First-principles data

Within r2SCAN, ZrTi2O (Cmmm) is found to have a crystallographic density D_x of 5.69 g/cc, a signed distance to the hull of all other phases (positive above) of -30 meV atom⁻¹, a crystal binding energy relative to isolated atoms of 6.02 eV/atom and a Fermi-level density of states of 0.58 per eV per atom.
Within PBEsol, CaGa2 (P63/mmc) is found to have a shear modulus of elasticity of 48 GPa and an elastic modulus of 112 GPa.
Within r2SCAN, the ordered AgInTe0.5S1.5 (110) surface (C2) is found to have a surface energy of 0.36 J m-2.
Within r2SCAN, the CuGaSeS (101) surface (I212121) is found to have a surface energy of 0.51 J m-2.
GaAl2Sb3 (Cc) was studied in HSE06 with spin-orbit coupling where it matters, at 300 K, where its hole density-of-states effective mass (HSE06) equals 0.49 m_e.
Within r²SCAN+U, the MgNiGeO4 (110) surface (Imma) is found to have a surface energy of 1.87 J m-2.
Y on Te's site in α-TeO2 (P41212) was studied in the study of a defect (r²SCAN, against HSE06's band edges, with one trapped carrier's self-interaction removed), where its defect formation energy at mid-gap under the most favorable growth conditions equals 0.91 eV.
NdSBr (P21/c) was studied in G₀W₀@r²SCAN (remark: 4f levels left out), where its theoretical difference between the direct and fundamental G0W0 band gaps without excitonic effects equals 0.05 eV.
alpha-PbO2-type GeO2 was studied in r²SCAN, without spin-orbit coupling, averaged at 300 K, over all directions, where its average hole effective mass equals 2.31 m_e.
The (112) surface of Y2In (P63/mmc) was studied in r2SCAN, where its surface energy equals 1.13 J m-2.
Within r²SCAN+rVV10, MgGa2SnN4 (I-42m) is found to have a cell volume per atom of 12.5 A^3/atom.
Within band alignment in G0W0 (on r²SCAN's bands), the SrPb2(BO3)2 (0001) surface (P-3) is found to have an IP (G0W0) of 6.52 eV and a one-shot GW electron affinity at the most stable facet of 1.18 eV.
Within r2SCAN, Ba16Zn8OsW7O48 (Fm-3m) is found to have a cell volume per atom of 13.4 A^3/atom.
Sr3Pt3Zn2 (Cmcm) was studied in r2SCAN, where its formation enthalpy equals -0.79 eV/atom.
Within r2SCAN, Y24Al7IrO48 (P1) is found to have a crystallographic density D_x of 5.19 g/cc, a signed distance to the hull of all other phases (positive above) of 50 meV atom⁻¹ and a crystal binding energy relative to isolated atoms of 6.97 eV/atom.
Within the study of adsorption in HSE06+D4 (starting from r²SCAN's structures), the MgSc2O4 (100) surface (Fd-3m) is found to have a HSE06-D4 E_ad of F of 1.008 eV.
Within r2SCAN, the LiTa5Ru6 (010) surface (Immm) is found to have a surface energy of 2.59 J m-2.
La2SbH3 (C2/m) was studied in r2SCAN, where its formation enthalpy equals -0.96 eV/atom.
Within r2SCAN, the double perovskite Sr2AlNbO6 (100) surface (remark: from the mean of two faces 2.1 eV apart; about 1.5 eV more on a face of like energy) is found to have an electron affinity E_ea calculated with a semilocal XC functional of 1.65 eV and an ionisation energy I at the semilocal level of 5.24 eV.
ZrNbO4F (P2221) was studied in r²SCAN+rVV10 for the defects, against the other code's G0W0 band edges, where its p-type doping limit above the G0W0 VBM equals 2.66 eV and its n-type dopability limit E_C − E_F (E_C from one-shot GW) equals 1.50 eV.
Within HSE06, ordered In0.875Al0.125Sb (F-43m) is found to have a formation enthalpy of -0.23 eV/atom.
Within r2SCAN, the Sr4Ca11VO16 (112) surface (I4/mmm) is found to have a surface energy of 1.32 J m-2.
Within r2SCAN, La3RhO6 (R-3) is found to have a cell volume per atom of 15.5 A^3/atom.
A neutral Y monovacancy (VY) in Y2GaS (Cmcm) (Y-rich conditions) was studied in r²SCAN+rVV10, where its E_form equals 2.38 eV.
La3AlTe6 (Cmc21) was studied in HSE06, where its theoretical direct band gap equals 1.92 eV, its theoretical band gap including spin-orbit coupling equals 1.61 eV, its crystallographic density D_x equals 5.56 g/cc and its signed distance to the hull of all other phases (positive above) equals 19 meV atom⁻¹.
Within HSE06 with spin-orbit coupling, ordered CuIn0.5Ga0.5Te2 (I-4) is found to have an E_g (HSE06+SOC) of 0.96 eV, a HSE06 valence-band split-off gap Δ_so of 0.746 eV, a HSE06 spin splitting at the valence band maximum of 0.000 meV, a VBM k-linear spin-splitting strength (HSE06+SOC) of 0.09 eV Å, a Rashba character of the spin texture around the valence band maximum in HSE06 of 0.00 % and a CB-edge spin splitting Δ_c from HSE06 of 0.000 meV. Experimentally, CuIn0.5Ga0.5Te2 (alloy, I-42d) has a band gap of 1.27 eV (film, optical absorption).
SnGeS3 (P21/c) was studied in a fit to the RPA's screening (on r²SCAN's bands), where its range-separation parameter μ equals 1.21 Å⁻¹.
Within r²SCAN+rVV10, Cd3ZnTe4 (P-43m) is found to have a shear modulus of elasticity of 16 GPa and an elastic modulus of 42 GPa.
Within r2SCAN, Ti10Ge3Si3 (P-62m) is found to have a magnetic moment of 0.00 μ_B/atom.
Within r2SCAN, BaGe3O4 (P-62c) is found to have a formation enthalpy of -1.80 eV/atom.
Nb2Mo2AlC3 (P63/mmc) was studied in r2SCAN, where its surface formation energy of the most favourable termination of the easiest face at the C-rich extreme equals 1.81 J m-2 and its WF of the most easily formed facet in its most stable termination at the carbon-rich chemical potential limit equals 3.88 eV.
Ni2Sn (P63/mmc) was studied in r2SCAN, where its crystallographic density D_x equals 9.61 g/cc, its signed distance to the hull of all other phases (positive above) equals 88 meV atom⁻¹, its crystal binding energy relative to isolated atoms equals 4.25 eV/atom and its Fermi-level density of states equals 0.60 per eV per atom.